Simulation summary

* titanium mononitride (TiN) [#194], at 1.5 GPa: DFT (r2SCAN) volume 9.8 Å³ per atom [measured: TiN (Fm-3m) at ambient pressure: volume 9.51 Å³/atom (diffraction)]
* scheelite lutetium orthovanadate, +0.8% biaxial strain in the (001) plane: DFT (r2SCAN) volume 11.5 Å³ per atom [measured: unstrained LuVO4 (I41/amd): volume 12.80 Å³/atom (298 K, diffraction)]
* vacancy-ordered double perovskite rubidium hexachloroplatinate(IV) [#225], +1% biaxial strain in the (001) plane: evGW0@r2SCAN computed smallest direct gap 4.832 eV
* Hf₃VO₈ [#166]: PET-OMat-S (machine-learned potential) shear modulus (Hill average) 119.0 GPa, Young's modulus (Hill average) 307.3 GPa, elastic constant C11 399.3 GPa, elastic constant C12 143.0 GPa, elastic constant C13 196.2 GPa, elastic constant C33 333.7 GPa
* In₃Bi₃Se₇S [#160], +0.75% biaxial strain in the (11-20) plane: DFT (r2SCAN) density of states within about 0.4 eV of the Fermi level 0.242 states/eV per atom
* Ba₄Ni [#43]: PBEsol+DMFT largest lasting moment of a d shell in the paramagnet 0.000 μB, largest instantaneous moment of a d shell 0.798 μB, mass enhancement of the quasiparticles 1.011
* WMoS₃Te, freestanding sheet: DFT (PBEsol) mean electron mass 0.51 electron masses
* In₃Ga₅Sb₅As₃ [#25]: MACE-MPA-0 (machine-learned potential) volume 29.7 Å³ per atom
* NpSeO₅, freestanding sheet: DFT (PBEsol) lattice constant a 4.235 Å, lattice constant b 9.562 Å, mean distance to the nearest neighbour 1.732 Å, height between the outermost atoms 3.241 Å
* CSe [#62], at 0.5 GPa: SCAN0 computed smallest direct gap 4.835 eV
* Co₂PdSi₂ [#127]: DFT (r2SCAN) volume 11.5 Å³ per atom
* FeRh₂S₄ [#2]: DFT (PBEsol) energy of formation -0.51 eV per atom